PBEsol predicts that Mg5Cd5Y2 (Pmmm) (1 + 1 superlattice) has an electronic DOS in a window of about ±0.4 eV centered on the Fermi energy of 0.516 states/eV per atom.
OFR2 gives ordered Ti3Sn0.5Ge0.5N (Amm2, no. 38) (superlattice, 1/1 stacking) a calculated bandgap of 0.0 eV.
M08-HX gives BaCaPb (Pnma, no. 62) a calculated bandgap of 2.5 eV.
MACE-MPA-0 (machine-learned potential) gives CIn2NSc6 (P4/mmm, no. 123) (superlattice, 2/2 stacking) a ΔH_f of -0.9 eV per atom.
HISS gives a sheet of BSe (two layers, parallel, Se over Se) a calculated smallest direct gap of 4.537 eV.
LDA gives ScHf2As (Cmcm) (remark: doubtful: it includes the strain energy of another functional's geometry) a ΔH_f of -0.7 eV per atom.
HSE06 gives AgC2Rb (P4_2/mmc, no. 131) (remark: doubtful) a reciprocal of the direction-averaged inverse hole effective mass of 1.246 m₀.
PET-MAD-S 1.6 (machine-learned potential) gives CInV2 (P6_3/mmc, no. 194) an atomic volume of 13 Å³/atom.
PBEsol predicts that CaS2Y (P4/mmm, no. 123) has a ΔH_f of -2.2 eV per atom.
rev-vdW-DF2 gives TlAgSe (P4/nmm) a ΔH_f of -0.2 eV per atom. In experiments on TlAgSe (Pnma), the formation enthalpy is -74.3 kJ/mol (298 K, EMF).
OFR2 predicts that CrFe2Ru (I-4m2, no. 119) (remark: doubtful: it includes the strain energy of another functional's geometry) has a ΔH_f of 0.2 eV per atom.
r²SCAN+SOC gives Pd3Se (Cmcm) a ΔH_f of -0.2 eV per atom.
vdW-DF3-opt1 predicts that As2MoNb (Imm2, no. 44) (superlattice, 1/1 stacking) (remark: doubtful: it includes the strain energy of another functional's geometry) has a ΔH_f of -0.5 eV per atom.
HSE06 gives GeMo2NbSiZr (P2_1, no. 4) (superlattice, 2/2 stacking) an atomic volume of 16 Å³/atom.
PBEsol gives YTi2Co (P21/m) a ΔH_f of -0.1 eV per atom.
r2SCAN gives Cd2Mg2S4SeTeZn2 (Cm, no. 8) (superlattice, 1/1 stacking) a mean Cd–neighbor distance (4 nearest neighbors) of 2.590 Å and a mean Zn–neighbor distance (4 nearest neighbors) of 2.442 Å.
PBEsol gives GaIr4PbSn2 (P-6m2, no. 187) (superlattice, 1/1 stacking) a ΔH_f of -0.1 eV per atom.
HSE06 predicts that CGdIr3 (Pm-3m, no. 221) has a calculated bandgap of 0.0 eV.
SevenNet-0 (machine-learned potential) gives AsBa2SbSn (P2_1/m, no. 11) a ΔH_f of -0.9 eV per atom.
HSE06 predicts that Ba2BiN6Sc (P4/mmm, no. 123) (superlattice, 2/2 stacking) has an electronic DOS in a window of about ±0.4 eV centered on the Fermi energy of 0.786 states/eV per atom.
rSCAN gives AgCO3 (R-3c) an electronic DOS in a window of about ±0.4 eV centered on the Fermi energy of 0.486 states/eV per atom.
vdW-DF-cx predicts that AuCuNiSr (Pm, no. 6) (superlattice, 1/1 stacking) (remark: doubtful: the average over energy may be far from the value at the Fermi level itself, and can even change the other way) has an electronic DOS in a window of about ±0.4 eV centered on the Fermi energy of 0.559 states/eV per atom.
HSE12 predicts that Co3Pt (P4/mmm, no. 123) has a calculated bandgap of 0.0 eV.
LDA gives Co2Ni3Pt (P3m1, no. 156) an electronic DOS in a window of about ±0.4 eV centered on the Fermi energy of 1.323 states/eV per atom, a spin polarization ratio near the Fermi energy of -60.92 % and a max. atomic spin moment m_s of 1.735 Bohr magnetons.
SevenNet-l3i5 (machine-learned potential) gives Mg2C (Fm-3m) an isotropic aggregate V_P of 9.108 km s⁻¹, an isotropic aggregate V_S of 5.616 km s⁻¹ and an elastic-constant Debye temperature T_D of 783.6 K.
LDA predicts that C3Mo2Nb2 (R-3m, no. 166) (superlattice, 2/2 stacking) has a ΔH_f of -0.2 eV per atom.
PBEsol predicts that monoclinic Cu2S3Si has an electron effective mass of 0.21 m₀.
PET-OMat-S (machine-learned potential) gives Co4MnSn2Ti (P4/mmm, no. 123) (superlattice, 1/1 stacking) an atomic volume of 14 Å³/atom.
optPBE-vdW predicts that CoS3V (P2_1/m, no. 11) has a ΔH_f of -0.8 eV per atom.
TM gives HfPd2Cu (P4/mmm) an atomic volume of 15 Å³/atom.
HSE06 gives Ge4MoV (Cmmm, no. 65) (superlattice, 1/1 stacking) an electronic DOS in a window of about ±0.4 eV centered on the Fermi energy of 0.309 states/eV per atom.
HSE06 predicts that YSeS (Pmmn) (2 + 2 superlattice) has a strong optical absorption onset E_onset at 10 μm⁻¹ of 3.683 eV, a power reflection coefficient at 589 nm of 21.59 %, an index of refraction n for 589 nm light of 2.735, an imaginary refractive index (589 nm) of 0.028, an index of refraction n for 193 nm light of 2.324 and an imaginary refractive index (193 nm) of 1.713.